First-principles data

1. Fr6H2BrCl3 in No. 8, under biaxial strain of +3% in the (100) plane, other dimensions fixed: HSE06 hybrid DFT theoretical lowest direct bandgap 3.482 eV
2. ScCsS2 in No. 194, at p = 3 GPa: HSE06 hybrid DFT theoretical lowest direct bandgap 3.542 eV
3. silver aluminum disulfide (AgAlS2) in No. 166: PBEsol+D3(BJ) theoretical lowest direct bandgap 2.071 eV [experiment: AgAlS2 (chalcopyrite, I-42d): band gap 3.13 eV]
4. Ga2BN2P in Imm2, +1% uniaxial strain along [001]: GLLB-SC theoretical lowest direct bandgap 2.021 eV
5. zinc-blende cadmium(II) selenide in No. 216: DFT-LDA theoretical lowest direct bandgap 0.373 eV [experiment: band gap 1.7 eV (sphalerite, 300 K, direct)]
6. AlYN2 in No. 156, -3% [1-100] uniaxial strain: DD-RSH-CAM theoretical lowest direct bandgap 3.873 eV
7. elemental nitrogen (N) in No. 71, at p = 6 GPa: r²SCAN+D3(BJ) theoretical lowest direct bandgap 7.209 eV [experiment: N2 (Pa-3): optical gap 8.5 eV (film, 6 K, VUV absorption)]
8. Al2In2P3As in No. 160, under biaxial strain of +3% in the (0001) plane, other dimensions fixed: HSE06 hybrid DFT theoretical lowest direct bandgap 1.407 eV, E(ε) − E(0) 22.63 meV atom⁻¹, mean biaxial stress (tension positive) 4.793 GPa
9. lead(II) metasilicate (PbSiO3) in No. 221, ε_biax = -1.5% in the (001) plane: HSE06 hybrid DFT theoretical lowest direct bandgap 4.014 eV
10. OsNaCsO4 in No. 82: WC theoretical lowest direct bandgap 1.234 eV
11. CdSiN2 in I-42d, at 2 GPa: DFT (PBEsol) theoretical lowest direct bandgap 2.363 eV
12. Sn2ZrS3Se3 in No. 156, -0.75% [11-20] uniaxial strain: sX-LDA theoretical lowest direct bandgap 1.604 eV, E(ε) − E(0) 0.506 meV atom⁻¹, uniaxial stress σ (positive in tension) -0.874 GPa
13. B2AsSb in No. 160: sX-LDA theoretical lowest direct bandgap 1.781 eV
14. HfRb2Cl2I4 in No. 12: HSE06 hybrid DFT theoretical lowest direct bandgap 3.425 eV, directionally averaged hole effective mass (harmonic mean) 1.337 m₀
15. AlK3P2 in No. 72: HSE06 hybrid DFT theoretical lowest direct bandgap 1.578 eV, directionally averaged hole effective mass (harmonic mean) 1.087 m₀
16. ordered CdS0.5Se0.5 in No. 186: DFT (PBEsol) theoretical lowest direct bandgap 0.624 eV
17. kesterite ZnAg2SiS4, +1.6% [110] uniaxial strain: r²SCAN+D3(BJ)-ATM theoretical lowest direct bandgap 2.316 eV [experiment: unstrained ZnAg2SiS4 (monoclinic, Pc): band gap 3.28 eV (direct)]
18. MgCd2HgS4 in Pm, -1.2% uniaxial strain along [001]: HSE06 hybrid DFT theoretical lowest direct bandgap 2.139 eV
19. RbCs3As4H4 in No. 1, at p = 3 GPa: AM05 theoretical lowest direct bandgap 0.368 eV
20. CdZn3O2S2 in No. 5: evGW@r²SCAN theoretical lowest direct bandgap 2.626 eV
21. Cd2PbS3 in No. 44, +4.5% [001] uniaxial strain: HISS theoretical lowest direct bandgap 2.814 eV
22. AgNa3Br3I in No. 8: HSE06 hybrid DFT theoretical lowest direct bandgap 4.112 eV
23. BaSrSn2S6 in Amm2: PBE0 theoretical lowest direct bandgap 1.592 eV
24. ZnCd3S2Te2 in No. 25: HSE06 hybrid DFT theoretical lowest direct bandgap 1.436 eV
25. ordered In0.5Ga0.5P in No. 156: HSE06 hybrid DFT theoretical lowest direct bandgap 1.460 eV [experiment: In0.5Ga0.5P (alloy, F-43m): band gap 1.9 eV (295 K)]
26. AgSrAsO4 in No. 63, lattice fixed to that of CaAgAsO4: DFT-LDA theoretical lowest direct bandgap 2.290 eV
27. hexagonal Li3Sb in P63/mmc: HSE06 hybrid DFT theoretical lowest direct bandgap 2.530 eV [experiment: Li3Sb (Fm-3m): smallest direct gap 3.1 eV (film, optical)]
28. TiSi2C3 in No. 156, -3% [0001] uniaxial strain: B3PW91 theoretical lowest direct bandgap 2.574 eV
29. ZnBeGe2As4 in No. 121, lattice fixed to that of BeZnSn2As4: HISS theoretical lowest direct bandgap 0.510 eV
30. B2NP in Pmc21: r2SCAN meta-GGA theoretical lowest direct bandgap 1.220 eV
31. ZrAuAsO5 in No. 15: r²SCAN+rVV10 theoretical lowest direct bandgap 2.371 eV
32. KAgTe in P63/mmc: r²SCANh theoretical lowest direct bandgap 1.369 eV